Formula	Space group	Case	Method	Remark	Result	experimental value
In<sub>2</sub>NiTe<sub>4</sub>	#82	neutral In-site vacancy (site 2 of 2), 35-atom supercell, elemental reference states	DFT-r2SCAN	-	ΔE<sub>f</sub> 1.74 eV	-
NiSrGe<sub>2</sub>(001) surface	#63	8.3-Å-thick slab	DFT (LDA)	-	E<sub>vac</sub> − E<sub>F</sub> 3.55 eV	-
Ga<sub>5</sub>Zn<sub>2</sub>Ag<sub>4</sub>	#12	-	MS-PBEl	-	calculated energy gap 0.00 eV	-
titanium monosilicide (TiSi)	#63	(010) facet, 14.0-Å-thick slab	DFT-r2SCAN	-	density of states within about 0.2 eV of the Fermi energy 0.744 states/eV per atom	-
beta-TaNO	P21/c	Re substituting for Ta, 1 in 8	DFT-r2SCAN	doubtful: two programs disagree under PBEsol	largest on-site spin moment 1.507 μB	-
Heusler SnMnNi<sub>2</sub>(110) surface	-	8.4-Å-thick slab	DFT-PBEsol	-	density of states within about 0.2 eV of the Fermi energy 0.626 states/eV per atom; spin polarisation near the Fermi level -31.23 %; largest on-site spin moment 3.783 μB	-
LaSrNaF<sub>6</sub>	#143	O-for-F substitution (next to 8 F, 1 La, 1 Na and 2 Sr), 5.56% O doping	r²SCAN+D3(BJ)-ATM	-	M<sub>tot</sub> per cell 1 μB; largest on-site spin moment 0.906 μB	-
Mo<sub>3</sub>V	#225	-	PET-OMat-S (machine-learned potential)	without LO-TO splitting	highest-frequency Γ mode without LO–TO splitting 260 cm^-1	-
IrMo<sub>3</sub>Ta<sub>4</sub>	#47	Hf-for-Ta substitution (next to 4 Ir and 4 Mo), 6.25% Hf doping	r²SCAN+SOC	-	density of states within about 0.4 eV of the Fermi energy 0.523 states/eV per atom	-
CaIrGa3	I4mm	-	DFT-HSE06	-	density of states within about 0.2 eV of the Fermi energy 0.405 states/eV per atom	-
ZnSbI	#63	2D sheet, 1L	PBEsol+D3(BJ)	-	electron affinity χ 3.89 eV	-
Al<sub>2</sub>AuPtLa(100) surface	#129	6.6-Å-thick slab	PET-OMAD-S (machine-learned potential)	-	γ<sub>surf</sub> 1.17 J m⁻²	-
ZnAg<sub>4</sub>(100) surface	#12	9.5-Å-thick slab	DFT-HSE06	-	E<sub>vac</sub> − E<sub>F</sub> 3.88 eV	-
ScNaCs<sub>2</sub>H<sub>6</sub>	#225	neutral Na antisite on the Sc site, cell size N<sub>atoms</sub> = 40	SCAN	-	calculated maximum gap around the Fermi energy 2.722 eV; calculated HOMO-LUMO energy gap ΔE<sub>HL</sub> 0.244 eV	-
InTi<sub>2</sub>	#194	-	DFT-r2SCAN	-	density of states within about 0.2 eV of the Fermi energy 1.191 states/eV per atom	-
uranium monoarsenide (UAs)	#221	Si-for-As substitution, 1 out of 16	DFT (LDA)	-	ΔE<sub>sub</sub> 1.16 eV	-
Ni<sub>2</sub>PtTi<sub>2</sub>(100) surface	#127	13.4-Å-thick slab	vdW-DF3-opt2	doubtful: it includes the strain energy of another functional's geometry	γ<sub>surf</sub> 2.58 J m⁻²	-
ZnRhSc<sub>2</sub>(110) surface	#225	6.9-Å-thick slab	optB86b-vdW	doubtful: it includes the strain energy of another functional's geometry	γ<sub>surf</sub> 1.52 J m⁻²	-
Au2InSn	-	(100) film, about 8 Å thick ({11-20} on the underlying hexagonal axes), with Bi for the outermost In	rVV10	-	density of states within about 0.2 eV of the Fermi energy 0.403 states/eV per atom	-
Au<sub>7</sub>Pd	#225	neutral Pd self-interstitial, cell size N<sub>atoms</sub> = 32	DFT-HSE06	-	density of states within about 0.4 eV of the Fermi energy 0.232 states/eV per atom	-
CoTa<sub>4</sub>P	#97	As-for-P substitution, 1 out of 4	DFT (LDA)	-	density of states within about 0.4 eV of the Fermi energy 0.708 states/eV per atom	-
wadsleyite (Mg2SiO4)	Imma	B substituting for Si, 1 in 4	WC	-	M<sub>tot</sub> per cell 1 μB; largest on-site spin moment 0.619 μB	-
TiVO4	P21/m	(001) surface, 17.9 Å film	DFT-HSE06	-	magnetic moment per atom 0.17 μB per atom	-
strontium tin oxide (SrSnO<sub>3</sub>)	#20	neutral O-site vacancy (site 2 of 4), 40-atom supercell, elemental reference states	r²SCAN+D3(BJ)	-	ΔE<sub>f</sub> 4.43 eV	-
PbAgNa<sub>2</sub>Cl<sub>6</sub>	#146	neutral Cl-site vacancy (site 1 of 2), 30-atom supercell, elemental reference states	r²SCAN+rVV10	-	ΔE<sub>f</sub> 1.20 eV	-
TiCl2	Fmm2	Zr substituting for Ti, 1 in 12	DFT (LDA)	-	calculated maximum gap around the Fermi energy 0.767 eV; calculated HOMO-LUMO energy gap ΔE<sub>HL</sub> 0.767 eV	-
PdY<sub>3</sub>(100) surface	#62	3.5-Å-thick slab	MACE-MPA-0 (machine-learned potential)	-	γ<sub>surf</sub> 1.12 J m⁻²	-
Zr<sub>2</sub>MgN<sub>3</sub>(001) surface	#62	9.5-Å-thick slab	DFT-HSE06	-	E<sub>vac</sub> − E<sub>F</sub> 2.42 eV	-
GaGe<sub>2</sub>Sb	#122	neutral Li interstitial, 32-atom supercell, elemental reference states	optB88-vdW	doubtful: it includes the strain energy of another functional's geometry	ΔE<sub>f</sub> 0.08 eV	-
In<sub>3</sub>CuAg<sub>4</sub>	#156	-	SevenNet-0 (machine-learned potential)	-	mean atomic volume 20.0 Å³ per atom	-
Hf5CuZn4	P4/mmm	-	DFT-PBEsol	without LO-TO splitting	highest-frequency Γ mode without LO–TO splitting 174 cm^-1	-
YBiV2O8	I-4m2	H substituting for O (site 2 of 2), 12.5% H	DFT-HSE06	-	calculated maximum gap around the Fermi energy 2.892 eV; calculated HOMO-LUMO energy gap ΔE<sub>HL</sub> 2.892 eV; M<sub>tot</sub> per cell 1 μB	undoped Bi0.5Y0.5VO4 (alloy, I41/amd): band gap = 2.7 eV (diffuse reflectance onset)